DFT results

* antifluorite dimagnesium stannide (111), film 3.9 angstroms in thickness: PBEsol mean nearest-neighbour distance 2.860 Å, slab thickness between the outermost nuclei 1.552 Å, min. internuclear distance 2.860 Å
* C54-titanium disilicide (001), film 12.8 angstroms in thickness: PBE N(E) within ~0.2 eV of E_F 0.584 states/eV per atom
* Hf5N6Zr (P31m), neutral N vacancy, simulation box of 36 atoms: r2SCAN N(E) within ~0.4 eV of E_F 0.263 states/eV per atom
* 2H-tin(IV) sulfide, 2D sheet, 2 monolayers: PBE+D3 calculated energy gap 1.40 eV [lab value: SnS2 (P-3m1): band gap 2.27 eV (monolayer)]
* L11 CuNi (10-10), film 3.6 angstroms in thickness: PBEsol mean nearest-neighbour distance 2.379 Å, slab thickness between the outermost nuclei 2.452 Å, min. internuclear distance 2.316 Å
* Ti2CoCu (P21/m): PET-OMat-S (machine-learned potential) min. optical phonon freq. at Γ (imag. as negative) 102.2 cm⁻¹
* AcN (actinium mononitride) (P63mc), Ba on the Ac site, site fraction 1/18: PBEsol N(E) within ~0.4 eV of E_F 0.213 states/eV per atom
* Al2InN3 (Cmc21), neutral Al-on-In antisite defect, vs. pure elements, 48 atoms/cell: RPBE (remark: doubtful: it includes the strain energy of another functional's geometry) formation energy -2.65 eV
* S5SeSn3 (R3): PET-OMat-S+D3(BJ) (machine-learned potential) min. optical phonon freq. at Γ (imag. as negative) 70.43 cm⁻¹
* Al2CoNi (110) (P4/mmm), film 6.1 angstroms in thickness: LDA N(E) within ~0.2 eV of E_F 0.618 states/eV per atom, degree of spin polarisation around E_F 0.69 %, highest spin magnetic moment among all atomic sites 0.067 μ_B
* LiZnPS4 (lithium zinc thiophosphate) (I-4), neutral Li interstitial, simulation box of 35 atoms: PBEsol (remark: doubtful) net magnetic moment of the simulation cell (spin only) 0.477 μ_B, highest spin magnetic moment among all atomic sites 0.017 μ_B
* CdMg5O6 (100) (C2/m), film 4.6 angstroms in thickness: PBE electron affinity χ 3.78 eV
* Ga3P3H2 (R3m), sheet, 2 layers: LDA energy of cleavage 0.32 J/m²
* CrN3Ti2 (001) (Immm), film 8.8 angstroms in thickness: PBEsol N(E) within ~0.2 eV of E_F 0.415 states/eV per atom, degree of spin polarisation around E_F 7.66 %, highest spin magnetic moment among all atomic sites 1.784 μ_B
* AlGaN2 (110) (P4/mmm), film 10.4 angstroms in thickness: rSCAN (remark: doubtful: it includes the strain energy of another functional's geometry) E_surf 1.26 J/m²
* Cu2O3Sr (100) (Pmmn), film 4.0 angstroms in thickness: PBE (remark: doubtful: the gap is so narrow that the bands may be crossed or inverted) calculated energy gap 0.04 eV
* GeS (germanium(II) sulfide) (R3m), 2D sheet, 3 monolayers: PBE0@PBE (remark: doubtful) electron affinity χ 5.06 eV [lab value: GeS (Pnma): electron affinity 4.11 eV (photoemission ionisation energy minus band gap)]
* MoO9W2 (Cmmm): LAK (remark: doubtful: it includes the strain energy of another functional's geometry) formation energy from the elements -2.24 eV/atom
* HfO4Sn (001) (P2/c), film 5.3 angstroms in thickness: HSE06@PBE calculated direct band gap 3.720 eV
* ilmenite-type magnesium metastannate (0001), film 9.5 angstroms in thickness: rigid-ion Morse (force field) E_surf 0.99 J/m²
* CoFe4 (100) (C2/m), film 10.5 angstroms in thickness: r2SCAN (remark: doubtful) workfunction 4.56 eV
* Pt2Se6Sn (C2/m), 2D sheet, 1-layer slab: PBE+D3(BJ) ionisation energy 5.42 eV
* BrGe2P, Te on the Br site in a sheet, doped with 12.5% tellurium: HSE06 workfunction 5.65 eV
* Ag2GdLi (P4/mmm): PBEsol (remark: doubtful: the cell and its end members may not have kept one structure) energy of mixing ΔE_mix (reference states: GdAg and LiAg, both in space group Pm-3m) 109.4 meV per atom
* CdGeN2 (cadmium germanium nitride) (P3m1), (11-20) facet, film 8.2 angstroms in thickness: PET-OMAD-S (machine-learned potential) E_surf 0.67 J/m²
* CaPbB4C4 (I422): HSE06@PBE calculated energy gap 0.75 eV
* rock-salt InN (Fm-3m), (001) surface, 14.0 Å film: LDA (remark: doubtful) N(E) within ~0.2 eV of E_F 0.080 states/eV per atom
* Al2AsP (P3m1), neutral Al vacancy (next to 1 As and 3 P), vs. pure elements, 36 atoms/cell: PBE formation energy 4.69 eV
* HfCoNiSi2 (C2/m): PBEsol N(E) within ~0.4 eV of E_F 0.640 states/eV per atom
* GeSi7 (P3m1), Sb on the Ge site, site fraction 1/4: LAK (remark: doubtful: it includes the strain energy of another functional's geometry) substitution energy 1.43 eV
* LaSc4InN6 (C2/m): r2SCAN calculated energy gap 1.26 eV
* KLaHf2O6 (I-42m): r2SCAN unit cell dimension a 5.702 Å, c-axis lattice parameter 8.307 Å